DFT results

* Sr3V2O6 (P-1): r2SCAN+U average volume per atom 13.2 Å³ per atom
* ordered Mg$_{2.5}$Zn$_{0.5}$N$_2$ (Pmmn): r2SCAN average volume per atom 12.1 Å³ per atom
* InGaTiF$_6$ (indium gallium titanium fluoride) (C2): r2SCAN+U+rVV10 average volume per atom 17.4 Å³ per atom
* CaBe$_2$P$_2$ (calcium beryllium phosphide) (P-3m1): r2SCAN average volume per atom 16.0 Å³ per atom
* TeS2O8 (C2/m): r2SCAN+rVV10 average volume per atom 13.3 Å³ per atom
* Sr$_3$HoRhO$_6$ (strontium holmium rhodium oxide) (R-3c): r2SCAN average volume per atom 14.1 Å³ per atom
* GdPdSb$_2$ (gadolinium palladium antimonide) (P4/nmm): r2SCAN average volume per atom 23.9 Å³ per atom
* BaMgCoF$_6$ (barium magnesium cobalt fluoride) (C2/c): r2SCAN+U average volume per atom 15.3 Å³ per atom
* Nb4N5 (I4/m): r2SCAN average volume per atom 11.2 Å³ per atom [measured: volume 11.28 Å³/atom (diffraction)]
* lanthanum diselenide (P2$_1$/c): r2SCAN+rVV10 average volume per atom 26.0 Å³ per atom
* AgSbSeS (R3m): r2SCAN+rVV10 average volume per atom 26.4 Å³ per atom
* zavaritskite (bismuthyl fluoride) (P4/nmm): r2SCAN average volume per atom 14.5 Å³ per atom [measured: volume 14.57 Å³/atom (diffraction)]